[AM05] zinc-blende MnSe (F-43m) (remark: not the ground state): volume = 25.2 Å³ per atom; vs lab value: volume = 24.64 Å³/atom (diffraction)
[PBE+D2] cubic Si₃N₄: calculated band gap = 3.34 eV; vs lab value: band gap = 4.8 eV (cubic spinel, powder, soft X-ray absorption and emission spectroscopy)
[DFT-PBEsol] ordered PbSe₀.₅Te₀.₅ (No. 115): density = 6.051 g/cm³, mean distance to the nearest neighbour = 2.982 Å, lattice constant a = 4.962 Å, lattice constant c = 6.923 Å, mean distance from the Pb site to its 4 nearest neighbours = 3.028 Å
[rev-vdW-DF2] B₃N₂P (No. 12): lattice constant a = 14.47 Å, lattice constant b = 2.713 Å, lattice constant c = 8.091 Å, density = 2.293 g/cm³, mean distance to the nearest neighbour = 1.515 Å, β of the conventional cell = 123.5 °
[TPSS] Zr₃Si₃N₈ (No. 146), (0001) plane strained biaxially by -1.5%: calculated smallest direct gap = 2.660 eV
[GW (G₀W₀@PBE)] ordered Sn₀.₅Si₀.₅O₂ (No. 65), (001) plane strained biaxially by -3%: calculated smallest direct gap = 4.742 eV
[DFT-PBEsol] TiVSiGe (No. 6): lowest optical phonon at the zone centre (negative if imaginary) = 70.87 cm⁻¹
[DFT-PBEsol] Mo₆PtNi (No. 123): volume = 14.6 Å³ per atom
[DFT (LDA)] Pb₂SnTiO₆ (No. 99): formation energy = -2.22 eV per atom
[DFT (r2SCAN)] alpha-LiBi: volume = 23.9 Å³ per atom
[GFN1-xTB (tight binding)] BN (No. 187): volume = 9.3 Å³ per atom; vs lab value: BN (F-43m): volume = 5.91 Å³/atom (diffraction)
[hybrid DFT (HSE06)] CdZnS2 (P3m1), +3% uniaxial strain along [11-20]: calculated smallest direct gap = 2.355 eV
[hybrid DFT (HSE06)] GeS₂ (No. 137): calculated smallest direct gap = 2.422 eV
[DFT-PBE] beta-SiC, (111) plane strained biaxially by +2%: calculated band gap = 1.27 eV; vs lab value: unstrained SiC (3C, F-43m): band gap = 2.39 eV (298 K)
[r2SCANh] GeSb₂Se₄ (No. 160): calculated smallest direct gap = 0.461 eV
[DFT-PBE] ordered RuGe₀.₅Si₀.₅ (No. 4): calculated band gap = 0.15 eV; vs lab value: RuGe0.5Si0.5 (alloy, P213): band gap = 0.2 eV (electrical transport)
[MACE-MPA-0 (machine-learned potential)] InGaAl₂P₄ (No. 156), P3m1 site ordering, fraction of unlike pairs = 40%: volume = 22.2 Å³ per atom
[PET-OMat-S (machine-learned potential)] Ti₃C₂Si MAX phase: formation energy = -0.87 eV per atom
[DFT-PBE] Ti (P6/mmm): lattice constant a = 4.580 Å, lattice constant c = 2.832 Å, density = 4.636 g/cm³, mean distance to the nearest neighbour = 2.707 Å; vs lab value: a = 4.625, c = 2.813 Å (ω, hP2, metastable, decompressed); Ti (P63/mmc): density = 4.5 g/cm³ (298 K)
[PBE+D3(BJ)] AlBN2 (P-3m1), at 6 GPa: lattice constant a = 2.848 Å, lattice constant c = 12.10 Å, density = 2.572 g/cm³, mean distance to the nearest neighbour = 1.644 Å, shortest distance from Al to its first shell of neighbours = 1.644 Å, longest distance from Al to its first shell of neighbours = 1.644 Å
[DFT-PBEsol] Ir₂RhNiAl₄ (No. 99), (001) plane strained biaxially by +0.75%: density of states within about 0.2 eV of the Fermi level = 0.391 states/eV per atom
[hybrid DFT (HSE06)] Hg₄Zn₄S₇Se (No. 156), -4.5% uniaxial deformation along [0001]: calculated band gap = 1.22 eV
[MACE-MPA-0 (machine-learned potential)] FeRuP (No. 38) (remark: without LO-TO splitting): highest zone-center phonon = 420 cm⁻¹
[DFT (LDA)] B₃P₂As (No. 119), -0.5% uniaxial deformation along [100]: calculated band gap = 0.98 eV